Calculated properties

rhombohedral Nb7Ir in R-3m, No. 166 was studied in HSE, where its density of states within about 0.4 eV of the Fermi level equals 0.680 states/eV per atom.

Within r²SCAN, tetragonal Co4Ga3Pb in P4/mmm, No. 123 (lattice parameters set to Co4Ga3Ge values) is found to have a magnetic moment of 0.24 μB per atom.

Hg3ZnS2Se2 in Cmm2 was studied in MS2, where its onset of strong absorption (10 per μm) equals 1.857 eV, its reflectance at 589 nm equals 29.58 %, its refractive index at 589 nm equals 3.235, its extinction coefficient at 589 nm equals 0.663, its refractive index at 193 nm equals 2.062 and its extinction coefficient at 193 nm equals 1.443.

tetragonal PdAu8 in I4/mmm, No. 139 was studied in SG4, where its volume equals 16.6 Å³ per atom.

trigonal Ba3RuFe2Se9 in P-3m1, No. 164 was studied in HSE (remark: doubtful), where its volume equals 25.3 Å³ per atom.

triclinic HgGaBr4 in P-1, No. 2 was studied in HSE06+D3(BJ), where its calculated smallest direct gap equals 3.512 eV and its hole mass (harmonic mean over directions) equals 1.195 m_e.

Within r2SCAN+D3(BJ), trigonal HfSnTe4 in P-3m1, No. 164 (P = 4 GPa) is found to have a calculated band gap of 0.00 eV.

orthorhombic MoCr2C in Cmcm, No. 63 was studied in SG4, where its density of states within about 0.2 eV of the Fermi level equals 0.718 states/eV per atom.

orthorhombic Zr4MoCN4 in Imm2, No. 44 was studied in HSE, where its calculated band gap equals 0.00 eV.

hexagonal molybdenum digermanide in P6222, No. 180 was studied in LDA, where its formation energy equals -0.21 eV per atom.

Within r²SCAN, Pb3Mg5S8 in P3m1 is found to have a volume of 26.6 Å³ per atom.

Within EAM (force field), tetragonal MoCo2Pt in I4/mmm, No. 139 (P = 5 GPa) (remark: doubtful) is found to have a volume of 12.8 Å³ per atom.

trigonal HfZrVS6 in P3m1, No. 156 was studied in GGA-PBEsol, where its magnetic moment equals 0.11 μB per atom.

orthorhombic gold(I) iodide in Cmcm, No. 63 was studied in DD-RSH-CAM, where its calculated band gap equals 3.87 eV.

orthorhombic Tl2MnFCl3 in Immm, No. 71 was studied in HISS (remark: not the ground state), where its largest spin moment on one atom equals 4.405 μB.

9R-barium ruthenate in R-3m, No. 166 ((0001) biaxial strain, ε = -2%) was studied in r²SCAN, where its volume equals 13.4 Å³ per atom. In the lab, unstrained BaRuO3 (R-3m) shows a volume of 13.78 Å³/atom (diffraction).

La4Ir3Ge in Pmm2 was studied in r²SCAN, where its longest distance from Ge to its first shell of neighbours equals 2.597 Å.

Within GW (G₀W₀@r2SCAN), monoclinic ordered Cs0.5Li0.5O in C2/c, No. 15 (remark: doubtful: the k-points may have missed a band edge, or a crossing of bands) is found to have a calculated band gap of 5.10 eV.

rhombohedral Ti2Nb2Ge3 in R-3m, No. 166 was studied in MACE-MPA-0 (machine-learned potential) (remark: doubtful: it relaxed to a cell whose proportions differ from the given one's by over 8%), where its elastic constant C44 equals 83.39 GPa, its Poisson's ratio (Hill average) equals 0.381, its longitudinal speed of sound in a polycrystal equals 4.798 km/s, its transverse speed of sound in a polycrystal equals 2.107 km/s and its elastic Debye temperature equals 271.0 K.

Within WC, orthorhombic Hf4Ru3Co in Pmmm, No. 47 ((001) biaxial strain, ε = +1%) is found to have a density of states within about 0.2 eV of the Fermi level of 0.546 states/eV per atom, a spin polarisation near the Fermi level of 22.42 % and a largest spin moment on one atom of 0.499 μB.

Hf2TiO in Cc was studied in r²SCAN, where its formation energy equals -1.45 eV per atom.

Within r²SCAN, orthorhombic NiIr2Cu5 in Pmmm, No. 47 (lattice parameters set to NiAg2Cu5 values) is found to have a mean distance to the nearest neighbour of 2.602 Å and a mean distance from the Ir site to its 12 nearest neighbours of 2.631 Å.

Within LDA, monoclinic Cu4LiAl in C2/m, No. 12 (+2% [001] uniaxial strain, lateral dimensions fixed) is found to have a density of states within about 0.2 eV of the Fermi level of 0.290 states/eV per atom.

CaPtP6 in C2/m was studied in GGA-PBEsol, where its volume equals 19.7 Å³ per atom.

Cr3Si-type V3Pt (uniaxially strained by -3% along [111]) was studied in HSE, where its calculated band gap equals 0.00 eV. When unstrained V3Pt (Pm-3n) is measured, the band gap is 0 eV (a metal, no gap).

Within MACE-MPA-0 (machine-learned potential), monoclinic ordered Sr0.5Ca0.5O2 in C2/m, No. 12 (remark: doubtful: it relaxed to a cell whose proportions differ from the given one's by over 8%) is found to have a formation energy of -2.09 eV per atom.

Within rev-vdW-DF2, orthorhombic ordered Hf0.75Ti0.25O2 in Pmmm, No. 47 is found to have a calculated smallest direct gap of 1.621 eV.

Within r²SCAN, rhombohedral Sr2PtAl in R3m, No. 160 ((0001) biaxial strain, ε = +1.2%) is found to have a lattice constant a of 4.387 Å, a lattice constant c of 24.88 Å, a density of 4.773 g/cm³, a mean distance to the nearest neighbour of 2.921 Å, a shortest distance from Al to its first shell of neighbours of 2.533 Å and a longest distance from Al to its first shell of neighbours of 2.533 Å.

Within PET-OMAD-S+D3(BJ) (machine-learned potential), trigonal In2Al4As3P3 in P3m1, No. 156 is found to have an elastic constant C44 of 28.00 GPa, a Poisson's ratio (Hill average) of 0.306, a Vickers hardness (empirical estimate) of 4.960 GPa, a longitudinal speed of sound in a polycrystal of 5.409 km/s, a transverse speed of sound in a polycrystal of 2.862 km/s and an elastic Debye temperature of 336.8 K.

Within B1WC, trigonal InGeP in P3m1, No. 156 is found to have an onset of strong absorption (10 per μm) of 2.219 eV, a reflectance at 589 nm of 35.91 %, a refractive index at 589 nm of 3.957, an extinction coefficient at 589 nm of 0.350, a refractive index at 193 nm of 1.461 and an extinction coefficient at 193 nm of 2.772.

Within GGA-PBEsol, rhombohedral lithium aluminum disulfide in R-3m, No. 166 is found to have a calculated smallest direct gap of 2.400 eV.

Within GFN1-xTB (tight binding), orthorhombic ordered In0.8Al0.2P0.8Sb0.2 in Imm2, No. 44 (remark: without LO-TO splitting) is found to have a highest zone-center phonon of 368 cm⁻¹.